We ran PBEsol on GaInCu2O4 (P-3m1, no. 164) (constrained to the Cu2InAlO4 lattice) (remark: doubtful) and found that its elastic constant C13 is 147.0 GPa and its elastic constant C33 is 500.3 GPa. We ran PBEsol on Sn2ZnNi (P-3m1, no. 164) and found that its elastic constant C13 is 53.58 GPa, its elastic constant C33 is 160.9 GPa, its elastic constant C44 is 47.64 GPa, its Hill-averaged Poisson ratio is 0.303, its speed of sound (longitudinal, polycrystalline) is 4.192 km/s and its transverse wave speed cT in a polycrystalline solid is 2.229 km/s. We ran r2SCAN+rVV10 on GeSiS4 (P-4m2, no. 115) and found that its elastic constant C13 is 11.70 GPa, its elastic constant C33 is 29.29 GPa, its elastic constant C44 is 12.46 GPa and its Hill-averaged Poisson ratio is 0.255. As measured, InP (F-43m) has a Poisson's ratio of 0.292 (isotropic average of measured elastic constants) and a microindentation hardness of 4.1 GPa. As measured, InP (zincblende, F-43m) has a longitudinal speed of sound of 5.13 km/s (300 K). When WZ indium phosphide is calculated with LDA, the elastic constant C13 is 40.09 GPa, the elastic constant C33 is 141.1 GPa, the elastic constant C44 is 27.91 GPa, the Hill-averaged Poisson ratio is 0.297, the Vickers hardness (empirical model) is 5.121 GPa and the speed of sound (longitudinal, polycrystalline) is 4.883 km/s. We ran PBE+D3 on Ag2Li2SeTe (P4mm, no. 99) and found that its elastic constant C13 is 25.78 GPa, its elastic constant C33 is 48.48 GPa, its elastic constant C44 is 7.45 GPa, its Hill-averaged Poisson ratio is 0.344, its speed of sound (longitudinal, polycrystalline) is 2.978 km/s and its transverse wave speed cT in a polycrystalline solid is 1.451 km/s. Measurements on TiHfCN (alloy, Fm-3m) find a Poisson's ratio of 0.21 (sound velocity). We ran PBEsol on TiHfCN (P4/mmm) and found that its elastic constant C13 is 106.1 GPa, its elastic constant C33 is 655.3 GPa, its elastic constant C44 is 186.5 GPa, its Hill-averaged Poisson ratio is 0.195, its speed of sound (longitudinal, polycrystalline) is 7.459 km/s and its transverse wave speed cT in a polycrystalline solid is 4.590 km/s. When SnHfCd2O6 (R3, no. 146) is calculated with PBE, the elastic constant C13 is 108.1 GPa, the elastic constant C33 is 199.3 GPa, the elastic constant C44 is 74.54 GPa, the Hill-averaged Poisson ratio is 0.303, the speed of sound (longitudinal, polycrystalline) is 5.702 km/s and the transverse wave speed cT in a polycrystalline solid is 3.031 km/s. We ran PBEsol on YAlN2 (P4/mmm) and found that its elastic constant C13 is 101.2 GPa, its elastic constant C33 is 365.0 GPa and its elastic constant C44 is 147.6 GPa. Measurements on Ti (P6/mmm) find a C13 of 60.8 GPa (300 K, measured polycrystal stiffness), a C33 of 228.4 GPa (300 K, measured polycrystal stiffness) and a C44 of 70.5 GPa (300 K, measured polycrystal stiffness). Measurements on Ti (P63/mmc) find a Poisson's ratio of 0.32 (commercially pure), a longitudinal speed of sound of 6000 m/s (293 K) and a transverse speed of sound of 3.1 km/s. When titanium (Ti) (P6/mmm, no. 191) is calculated with PBE, the elastic constant C13 is 55.38 GPa, the elastic constant C33 is 254.2 GPa, the elastic constant C44 is 55.02 GPa, the Hill-averaged Poisson ratio is 0.271, the speed of sound (longitudinal, polycrystalline) is 6.641 km/s and the transverse wave speed cT in a polycrystalline solid is 3.724 km/s. When ScInN2 (R-3m) is calculated with PBEsol, the elastic constant C13 is 100.1 GPa, the elastic constant C33 is 375.4 GPa and the elastic constant C44 is 103.7 GPa. When ScSiGeNbO8 (I-4m2) is calculated with LDA, the elastic constant C13 is 157.2 GPa, the elastic constant C33 is 475.8 GPa, the elastic constant C44 is 99.07 GPa, the Hill-averaged Poisson ratio is 0.312, the speed of sound (longitudinal, polycrystalline) is 8.657 km/s and the transverse wave speed cT in a polycrystalline solid is 4.522 km/s. When InScO3 (R-3c, no. 167) is calculated with PBE, the elastic constant C13 is 80.79 GPa, the elastic constant C33 is 171.6 GPa, the elastic constant C44 is 59.79 GPa, the Hill-averaged Poisson ratio is 0.322, the speed of sound (longitudinal, polycrystalline) is 6.325 km/s and the transverse wave speed cT in a polycrystalline solid is 3.243 km/s. We ran PBE+D3(BJ) on niobium disulfide (NbS2) (P-3m1, no. 164) (constrained to the PtS2 lattice) and found that its elastic constant C13 is 105.3 GPa, its elastic constant C33 is 181.3 GPa, its elastic constant C44 is 85.04 GPa and its Hill-averaged Poisson ratio is 0.308. When TlKI2 (P-3m1, no. 164) is calculated with PBEsol, the elastic constant C13 is 12.54 GPa, the elastic constant C33 is 23.90 GPa, the elastic constant C44 is 11.41 GPa, the Hill-averaged Poisson ratio is 0.330, the speed of sound (longitudinal, polycrystalline) is 2.155 km/s and the transverse wave speed cT in a polycrystalline solid is 1.085 km/s. We ran LDA on PbSi3C4 (P3m1, no. 156) and found that its elastic constant C13 is 57.00 GPa, its elastic constant C33 is 475.7 GPa and its elastic constant C44 is 123.8 GPa. We ran PBEsol on HfZrN2 (P4/mmm) and found that its elastic constant C13 is 103.6 GPa, its elastic constant C33 is 620.6 GPa, its elastic constant C44 is 122.8 GPa, its Hill-averaged Poisson ratio is 0.249, its speed of sound (longitudinal, polycrystalline) is 6.853 km/s and its transverse wave speed cT in a polycrystalline solid is 3.961 km/s. We ran PBEsol on ZnNaP (P63mc, no. 186) and found that its elastic constant C13 is 6.33 GPa, its elastic constant C33 is 55.84 GPa, its elastic constant C44 is 3.69 GPa and its Hill-averaged Poisson ratio is 0.312. As measured, Os (P63/mmc) has a C13 of 217.8 GPa (single crystal, 300 K), a C33 of 819.9 GPa (single crystal, 300 K), a C44 of 259.2 GPa (single crystal, 300 K), a Poisson's ratio of 0.25 (hexagonal, 293 K), a longitudinal speed of sound of 5750 m/s, or 5.75 km/s (polycrystal, 293 K) and a transverse speed of sound of 3340 m/s, or 3.34 km/s (hcp). We ran PBE on hcp osmium and found that its elastic constant C13 is 228.9 GPa, its elastic constant C33 is 854.4 GPa, its elastic constant C44 is 266.4 GPa, its Hill-averaged Poisson ratio is 0.233, its speed of sound (longitudinal, polycrystalline) is 5.904 km/s and its transverse wave speed cT in a polycrystalline solid is 3.485 km/s. In experiments on Mg (P63/mmc), the C13 is 21.6 GPa (hexagonal, single crystal), the C33 is 61.55 GPa (hexagonal, single crystal, 298 K) and the C44 is 16.4 GPa (single crystal, 298 K). We ran vdW-DF2 on hcp magnesium and found that its elastic constant C13 is 21.38 GPa, its elastic constant C33 is 62.94 GPa, its elastic constant C44 is 19.86 GPa, its direction-averaged Drude plasma frequency is 8.069 eV, its Drude plasma frequency for light polarized in the basal plane is 7.745 eV and its bare c-axis plasma frequency ωp,c is 8.682 eV. We ran PBEsol on Cs3BrI2 (P4/mmm, no. 123) and found that its elastic constant C13 is 7.14 GPa, its elastic constant C33 is 27.00 GPa and its elastic constant C44 is 6.91 GPa. We ran PBE on Co2RuTa (P4/mmm, no. 123) and found that its elastic constant C13 is 184.7 GPa, its elastic constant C33 is 368.4 GPa, its elastic constant C44 is 171.0 GPa, its direction-averaged Drude plasma frequency is 5.065 eV, its Drude plasma frequency for light polarized in the basal plane is 4.820 eV and its bare c-axis plasma frequency ωp,c is 5.522 eV. When MoWSe2Te2 (P-6m2, no. 187) is calculated with PBE+D3(BJ), the elastic constant C13 is 14.45 GPa, the elastic constant C33 is 69.45 GPa, the elastic constant C44 is 26.92 GPa and the Hill-averaged Poisson ratio is 0.184. When GeSc2Sb2Te7 (P3m1, no. 156) is calculated with rVV10, the elastic constant C13 is 23.19 GPa, the elastic constant C33 is 56.41 GPa and the elastic constant C44 is 24.47 GPa. When WZrC2 (P-6m2, no. 187) is calculated with r2SCAN, the elastic constant C13 is 117.8 GPa, the elastic constant C33 is 740.7 GPa, the elastic constant C44 is 70.59 GPa, the Hill-averaged Poisson ratio is 0.295, the speed of sound (longitudinal, polycrystalline) is 6.524 km/s and the transverse wave speed cT in a polycrystalline solid is 3.519 km/s. When Al4Se3S (P3m1, no. 156) is calculated with r2SCAN+D3(BJ), the elastic constant C13 is 8.88 GPa, the elastic constant C33 is 33.97 GPa and the elastic constant C44 is 8.05 GPa. We ran PBEsol on Cd3MgSe3Te (P3m1) and found that its elastic constant C13 is 34.46 GPa, its elastic constant C33 is 76.20 GPa, its elastic constant C44 is 11.56 GPa, its Hill-averaged Poisson ratio is 0.368, its speed of sound (longitudinal, polycrystalline) is 3.580 km/s and its transverse wave speed cT in a polycrystalline solid is 1.635 km/s. We ran PBE+D3(BJ) on MoSeTe (R3m, no. 160) and found that its elastic constant C13 is 19.79 GPa, its elastic constant C33 is 61.01 GPa, its elastic constant C44 is 27.00 GPa and its Hill-averaged Poisson ratio is 0.202. Measurements on Sn (I41/amd) find a longitudinal speed of sound of 3.32 km/s (298 K) and a transverse speed of sound of 1594 m/s (293 K). Measurements on Sn (tetragonal, I41/amd) find a Poisson's ratio of 0.33 (298 K). When bct tin (I4/mmm, no. 139) is calculated with WC, the elastic constant C13 is 47.12 GPa, the elastic constant C33 is 72.37 GPa, the elastic constant C44 is 13.83 GPa, the Hill-averaged Poisson ratio is 0.380, the speed of sound (longitudinal, polycrystalline) is 3.150 km/s and the transverse wave speed cT in a polycrystalline solid is 1.388 km/s. We ran WC on Al3P2As (P3m1) and found that its elastic constant C13 is 44.24 GPa, its elastic constant C33 is 158.0 GPa and its elastic constant C44 is 38.28 GPa. When AlScLu2O6 (P-6m2, no. 187) is calculated with PBEsol, the elastic constant C13 is 130.2 GPa, the elastic constant C33 is 263.5 GPa, the elastic constant C44 is 100.4 GPa, the Hill-averaged Poisson ratio is 0.306, the speed of sound (longitudinal, polycrystalline) is 6.335 km/s and the transverse wave speed cT in a polycrystalline solid is 3.351 km/s. When AlAg (R-3m, no. 166) is calculated with PBEsol, the elastic constant C13 is 69.49 GPa, the elastic constant C33 is 206.4 GPa, the elastic constant C44 is 32.48 GPa, the Hill-averaged Poisson ratio is 0.382, the speed of sound (longitudinal, polycrystalline) is 4.497 km/s and the transverse wave speed cT in a polycrystalline solid is 1.966 km/s. When Ca2SO (P4/mmm) is calculated with PBEsol, the elastic constant C13 is 32.03 GPa, the elastic constant C33 is 164.4 GPa, the elastic constant C44 is 44.74 GPa, the Hill-averaged Poisson ratio is 0.215, the speed of sound (longitudinal, polycrystalline) is 7.126 km/s and the transverse wave speed cT in a polycrystalline solid is 4.291 km/s.